Simulation summary

O1-NiO2 [P-3m1, no. 164], biaxial ε_∥ = -0.75%, (0001) plane | DFT-LDA (remark: without LO-TO splitting) | highest phonon wavenumber at q = 0 (without LO–TO splitting) 670 cm⁻¹
Sr2ZrRuO6 [I4/m, no. 87], biaxial ε_∥ = -1.5%, (001) plane | MACE-MPA-0 (machine-learned potential) | elastic strain energy 4.911 meV per atom | average in-plane stress (tensile positive) -3.939 GPa
Pt2Si [Pnma, no. 62], lattice fixed to that of Ni2Si | DFT-LDA | theoretical VBM–CBM gap 0.00 eV
Bi2In4SeTe8 [Cm, no. 8] | PET-OMat-S+D3(BJ) (machine-learned potential) | E_f -0.25 eV per atom
CdPbTe2 [P3m1, no. 156] | DFT (PBE) | theoretical VBM–CBM gap 0.49 eV
InGa2BAs4 [P3m1, no. 156] | DFT (PBE) | average DOS within approximately ±0.2 eV of the Fermi level 0.050 states/eV per atom
rhodochrosite (MnCO3) [R-3c, no. 167], biaxial ε_∥ = +1%, (10-10) plane | DFT (PBEsol) | atomic volume 10.1 Å3/atom; vs experimental value: unstrained MnCO3 (R-3c): volume 10.29 Å³/atom (295 K, diffraction)
Cd5Se2Te3 [R3m] | DFT (PBE) | atomic volume 33.6 Å3/atom
SiSn [P63mc, no. 186] | r2SCAN+D3(BJ)-ATM | compression modulus 65 GPa
Al4HfC4 [P-3m1], on the lattice of Al4TiC4 | RPBE | average DOS within approximately ±0.4 eV of the Fermi level 0.112 states/eV per atom
GePbCSn [P3m1, no. 156], pressure: 2 GPa | rev-vdW-DF2 | average DOS within approximately ±0.2 eV of the Fermi level 0.299 states/eV per atom
CuCo [R-3m, no. 166], lattice fixed to that of RhCo | DFT (PBEsol) (remark: doubtful) | average DOS within approximately ±0.2 eV of the Fermi level 1.094 states/eV per atom
Ag3Zn3Sn2 [Pmm2, no. 25] | PBE+D3(BJ) (remark: doubtful) | average DOS within approximately ±0.2 eV of the Fermi level 0.336 states/eV per atom
Ga2AlP3 [I-4m2, no. 119], biaxial ε_∥ = +1.5%, (001) plane | DFT (PBEsol) | atomic volume 20.5 Å3/atom
Cd2Sb2Te5 [P-3m1, no. 164] | PET-OMat-S+D3(BJ) (machine-learned potential) | E_f -0.21 eV per atom
KLaTi2O6 [P4/mmm], +2% biaxial strain in the (001) plane, other dimensions held | DFT-LDA | elastic strain energy 12.89 meV per atom | average in-plane stress (tensile positive) 9.007 GPa
CdAuSb [P4/nmm] | WC | electronic DOS g(E_F) 0.317 states/eV per atom
HgBe3S2Se2 [P3m1, no. 156] | SevenNet-0 (machine-learned potential) | lowest optical-branch frequency at the BZ center (negative for an imaginary mode) 35.99 cm⁻¹
hexagonal diamond (C) | DFT (PBEsol) | compression modulus 451 GPa; vs experimental value: C (diamond, Fd-3m): bulk modulus 443 GPa
trigonal BaSi2, +1.5% [11-20]/[0001] shear strain | MACE-MPA-0 (machine-learned potential) (remark: without LO-TO splitting) | highest phonon wavenumber at q = 0 (without LO–TO splitting) 349 cm⁻¹; vs experimental value: BaSi2 (orthorhombic, Pnma): highest zone-centre phonon 486 cm⁻¹ (film, Raman microscopy)
SnGeSi4O12 [C2, no. 5], biaxial ε_∥ = +1%, (001) plane | rigid-ion Morse (force field) | elastic strain energy 0.684 meV per atom | average in-plane stress (tensile positive) 0.749 GPa
Cd3F2Br2Cl2 [Fmmm, no. 69], uniaxial strain ∥ [001]: +0.5% | HSE06@PBE | theoretical VBM–CBM gap 3.30 eV
SiO2 [P6422, no. 181], biaxial ε_∥ = -1.6%, (0001) plane | DFT (PBEsol) | average electron effective mass 0.53 m_e; vs experimental value: SiO2 (amorphous): electron mass 0.5 m_e (film, tunnelling effective mass, thermally grown thin oxide, Fowler-Nordheim tunnelling)
TiSiO4 [Cmmm, no. 65] | PET-OMat-S (machine-learned potential) | atomic volume 9.4 Å3/atom